SiGe (P-6m2), [11-20] axis strained uniaxially by +1% by Tersoff (force field) -> V/N 21 Å^3/atom
sodium indate (R-3m), [11-20] axis strained uniaxially by +2% by DFT-PBE -> theoretical smallest direct gap 2.090 eV; vs observed: unstrained NaInO2 (R-3m): band gap = 3.9 eV (powder)
L10 CoPt (P4/mmm) by RPBE -> V/N 14 Å^3/atom; vs observed: volume = 13.34 Å³/atom (diffraction)
Pb5S3Te2 (R-3m), biaxially strained by -1.6% in the (0001) plane by DFT-PBEsol -> strain energy per atom 3.530 meV per atom, average in-plane stress (σ_xx + σ_yy)/2 (tensile > 0) -1.228 GPa